DFT (PBE) gives V$_3$B$_2$C$_2$ (R$\bar{3}$m, #166) an average volume per atom of 8.5 A^3/atom.
DFT (PBE) gives Ta5WOs3Cu (R3m) a heat of formation of -0.21 eV per atom.
r2SCAN meta-GGA predicts that CsClO$_4$ (cesium perchlorate) (P4/nbm, #125) has an average volume per atom of 19.6 A^3/atom. As measured, CsClO4 (F-43m) has a volume of 21.01 Å³/atom (diffraction).
HSE06 hybrid DFT predicts that zinc-blende MnSe (F-43m) has a theoretical bandgap energy of 3.22 eV. Measurements on MnSe (F-43m) find a band gap of 3.4 eV (film).
r2SCAN meta-GGA predicts that V$_2$SiO$_4$ (P$\bar{3}$m1, #164) has an average volume per atom of 10.8 A^3/atom.
r2SCAN meta-GGA predicts that La3Co2N3 (I4/mmm) has a heat of formation of -1.04 eV per atom.
DFT (PBE) gives Pb3IF5 (P21/m) a crystallographic density D$_x$ of 7.22 g/cm3, a ΔE vs. competing phases of 27 meV/atom and a cohesive energy E$_c$ of 3.83 eV per atom.
r2SCAN meta-GGA predicts that Na$_4$GaS$_3$ (sodium gallium sulfide) (I$\bar{4}$, #82) has an average volume per atom of 23.2 A^3/atom.
r2SCAN+rVV10 gives KOH (potassium hydroxide) (Cmc2$_1$, #36) a total magnetic moment per atom of 0.00 μ_B/atom.
DFT (PBE) gives La$_3$Zn$_{11}$ intermetallic (Immm, #71) a crystallographic density D$_x$ of 6.81 g/cm3, a ΔE vs. competing phases of 8 meV/atom, a cohesive energy E$_c$ of 2.11 eV per atom and a total DOS at the Fermi energy of 0.57 per eV per atom.
r2SCAN+U gives CrTcSbO6 (P-421m) a total magnetic moment per atom of 0.00 μ_B/atom.
HSE06 hybrid DFT gives CaCO$_3$ (calcium carbonate) (P321, #150) an average volume per atom of 12.5 A^3/atom. Experiment gives CaCO3 (R-3c) a volume of 12.29 Å³/atom (298 K, diffraction).
r2SCAN meta-GGA predicts that TlFe$_2$S$_2$ (thallium iron sulfide) (I4/mmm, #139) has a total magnetic moment per atom of 1.40 μ_B/atom.
PBE+D3 gives N$_2$S$_3$Cl$_2$ (thiodithiazyl dichloride) (P2$_1$, #4) a crystallographic density D$_x$ of 2.10 g/cm3.
r2SCAN+rVV10 gives In$_5$NaSe$_5$S$_3$ (R3m, #160) a bulk modulus of 57 GPa.
HSE06 hybrid DFT predicts that Cu2N2ICl (Pmn21) has a theoretical bandgap energy of 2.72 eV.
r2SCAN meta-GGA predicts that La$_2$CuTcO$_6$ (lanthanum copper technetium oxide) (P2$_1$/c, #14) has a crystallographic density D$_x$ of 7.05 g/cm3, a ΔE vs. competing phases of 14 meV/atom and a cohesive energy E$_c$ of 6.08 eV per atom.
r2SCAN meta-GGA predicts that AuSi$_2$P$_3$ (Imm2, #44) has a heat of formation of -0.18 eV per atom.
r2SCAN+U gives AgCrF$_3$ (silver chromium fluoride) (C2/c, #15) a total magnetic moment per atom of 0.00 μ_B/atom.
r2SCAN meta-GGA gives RuVSe (ruthenium vanadium selenide) (F$\bar{4}$3m, #216) a largest site-resolved magnetic moment of 1.29 μB, a spontaneous magnetization of 0.24 T, an absolute spin polarisation at the Fermi level of 98 % and a min(E$_{non}$-FM) − E$_{FM}$ of 86 meV per magnetic atom.
r2SCAN+U predicts that Na$_{11}$HgMo$_4$F$_{22}$ (sodium mercury molybdenum fluoride) (P$\bar{1}$, #2) has a heat of formation of -2.79 eV per atom.
r2SCAN meta-GGA predicts that Ta$_3$SiN (Cmcm, #63) has a crystallographic density D$_x$ of 14.00 g/cm3, a ΔE vs. competing phases of 84 meV/atom, a cohesive energy E$_c$ of 7.51 eV per atom and a total DOS at the Fermi energy of 0.33 per eV per atom.
r2SCAN meta-GGA gives SmPd3Tl5 (Amm2) an average volume per atom of 23.0 A^3/atom.
r2SCAN meta-GGA predicts that ZrOsB (zirconium osmium boride) (P$\bar{6}$2m, #189) has a theoretical bandgap energy of 0.00 eV.